1. Ti3Au3Zn3Al2Ga (P-1): PBEsol volume 15.3 Å³ per atom
2. ordered CdSn0.5Ge0.5PBi (C2, no. 5): vdW-DF-C09 volume 29.5 Å³ per atom
3. Ag1 Sc1 Se4 Si1 (I-4, no. 82): r2SCAN hole mass (harmonic mean over directions) 1.735 m_e, shear modulus (Hill average) 11.83 GPa, Young's modulus (Hill average) 31.55 GPa, elastic constant C11 44.46 GPa, elastic constant C12 30.56 GPa
4. Al7 Cu2 Pt5 (Cmmm, no. 65): BEEF-vdW (remark: doubtful: it includes the strain energy of another functional's geometry) formation energy -0.72 eV per atom
5. ordered Zn0.25Hg0.75S (P-43m, no. 215): PBEsol volume 23.8 Å³ per atom
6. ordered Ga0.625Al0.375Se0.625S0.375 (P3m1, no. 156): GLLB-SC hole mass (harmonic mean over directions) 0.673 m_e
7. Pd3Si4 (C2/m), +2% biaxial strain in the (001) plane: PET-OMat-S (machine-learned potential) energy relative to the unstrained cell 6.591 meV/atom, mean in-plane stress, positive in tension 3.259 GPa
8. Ga5 Pb1 Sr5 (P-6m2, no. 187): MS-PBEl (remark: doubtful: it includes the strain energy of another functional's geometry) formation energy -0.47 eV per atom
9. N2 Zn3 (R-3c, no. 167): PET-OMat-S (machine-learned potential) (remark: without LO-TO splitting) highest zone-center phonon 506 cm⁻¹
10. Ga1 Li1 S1 Te1 (Cc, no. 9): PET-MAD-S 1.6 (machine-learned potential) lowest optical phonon at the zone centre (negative if imaginary) 68.15 cm⁻¹
11. Co7 Hf2 (C2/m, no. 12): r2SCAN volume 12.8 Å³ per atom
12. ordered Ba0.5Sr0.5LiP (P-3m1, no. 164): LDA elastic constant C13 32.34 GPa, elastic constant C33 70.04 GPa, elastic constant C44 41.56 GPa, Poisson's ratio (Hill average) 0.203, longitudinal speed of sound in a polycrystal 5.185 km/s, transverse speed of sound in a polycrystal 3.164 km/s
13. ordered Mg0.5Zn0.5Se (Pmn21, no. 31): HSE06 volume 24.7 Å³ per atom
14. MnGeO3 ilmenite, -0.5% biaxial strain in the (0001) plane: r2SCAN+rVV10 largest spin moment on one atom 4.502 μB; vs expt.: MnGeO3 (R-3): ordered moment = 4.6 μB (for Mn, at 4.2 K, by neutron diffraction, on a powder)
15. NaMoTl2F6 (Fm-3m): PBEsol Poisson's ratio (Hill average) 0.350, longitudinal speed of sound in a polycrystal 3.221 km/s, transverse speed of sound in a polycrystal 1.546 km/s, elastic Debye temperature 206.3 K
16. Cu1 Fe2 Ru9 (P4/mmm, no. 123), -0.75% biaxial strain in the (001) plane: r2SCAN (remark: doubtful) density of states within about 0.4 eV of the Fermi level 0.999 states/eV per atom, spin polarisation near the Fermi level -4.75 %, largest spin moment on one atom 2.652 μB, energy relative to the unstrained cell 2.034 meV/atom, mean in-plane stress, positive in tension -2.973 GPa
17. As2 Ca2 Sr1 (P-3m1, no. 164): SevenNet-0 (machine-learned potential) elastic constant C44 20.05 GPa, Poisson's ratio (Hill average) 0.338, longitudinal speed of sound in a polycrystal 3.774 km/s, transverse speed of sound in a polycrystal 1.868 km/s, elastic Debye temperature 198.9 K
18. ZnGeAs2 (Ama2): PBEsol volume 22.5 Å³ per atom; vs expt.: ZnGeAs2 (I-42d): volume = 22.40 Å³/atom (diffraction)
19. In1 N1 (P42/mnm, no. 136), -1% biaxial strain in the (001) plane: HSE06 calculated band gap 0.88 eV; vs expt.: unstrained In1 N1 (wurtzite, P63mc): band gap = 0.7 eV (298 K, approximate)
20. BaCa2NP (P4/mmm): SevenNet-l3i5 (machine-learned potential) volume 25.2 Å³ per atom
21. PbTe2 (I4/mcm): PBEsol bulk modulus 45 GPa
22. C15 LaOs2 (Fd-3m, no. 227): MACE-MPA-0 (machine-learned potential) longitudinal speed of sound in a polycrystal 3.851 km/s, transverse speed of sound in a polycrystal 1.430 km/s, elastic Debye temperature 179.9 K
23. Au1 Fe1 (P4/mmm, no. 123): r2SCAN calculated band gap 0.00 eV
24. In2ScPd3 (P4/mmm): r2SCAN volume 17.7 Å³ per atom
25. n-butane (C4H10), at 2 GPa: HSE06+D3 calculated band gap 8.88 eV
26. La1 O3 Y1 (P-6m2, no. 187), -0.8% biaxial strain in the (0001) plane: PBEsol electron effective mass 0.52 electron masses
27. C20Br14N4 (P-1), at 3 GPa: rVV10 (remark: doubtful) hole mass (harmonic mean over directions) 1.806 m_e
28. ZrTi2V6 (C2/m), at 5 GPa: r2SCAN calculated band gap 0.00 eV
29. Au2 Cu1 Ni1 Sn2 (Immm, no. 71): PBEsol calculated band gap 0.00 eV
30. Ge1 Hg1 Li2 S3 Se1 (Cm, no. 8): r2SCAN volume 22.0 Å³ per atom
31. As6 Hg6 Ra1 Sr2 (P-31m, no. 162): PBEsol lowest optical phonon at the zone centre (negative if imaginary) 34.00 cm⁻¹
32. ordered Bi2Se1.5Te1.5 (R3m, no. 160), +2.4% uniaxial strain along [11-20]: BEEF-vdW energy relative to the unstrained cell 2.986 meV/atom, uniaxial stress, positive in tension 1.160 GPa